HSE06 predicts that CoAlSi (P21/m) (at 9 GPa) has a mean atomic volume of 12.6 Å3/atom.
optB88-vdW gives trigonal InSrCsCl6 (P312, #149) a mean atomic volume of 36.2 Å3/atom.
MS-B86bl gives orthorhombic In2CdAg3Pd3Pt3 (Cmm2, #35) a mean atomic volume of 16.5 Å3/atom.
PBEsol predicts that AlB2N3 (Cmc21) (at 8 GPa) has a mean atomic volume of 7.0 Å3/atom.
PBEsol gives trigonal TaVCN (P31m, #157) a mean atomic volume of 10.5 Å3/atom.
HSE06 gives orthorhombic ZnZr (Pnma, #62) a mean atomic volume of 18.8 Å3/atom. Experimentally, ZnZr (Pm-3m) has a volume of 18.56 Å³/atom (diffraction).
HISS predicts that TaPd (P4/nmm) (+1.6% uniaxial strain along [100]) has a mean atomic volume of 16.3 Å3/atom.
PET-MAD-S 1.6+D3(BJ) (machine-learned potential) predicts that orthorhombic ZnHg2PbTe4 (Pmm2, #25) has a mean atomic volume of 35.4 Å3/atom.